Simulation summary

Q: What does DFT (PBEsol) give for orthorhombic HfSiCSn (space group Pmm2)?
A: The V/N is 18.0 Å³/atom.

Q: What does DFT (PBEsol) give for orthorhombic scandium orthoniobate (space group Pmn2<sub>1</sub>)?
A: The V/N is 11.3 Å³/atom.

Q: What does DFT (PBE) give for orthorhombic BiSbN<sub>2</sub>Cl<sub>2</sub> (space group Cmmm)?
A: The V/N is 20.4 Å³/atom.

In experiments on InN (P63mc), the volume is 15.39 Å³/atom (diffraction).
Q: What does PET-MAD-S 1.6 (machine-learned potential) give for hexagonal indium mononitride (space group P-6m2)?
A: The V/N is 13.1 Å³/atom.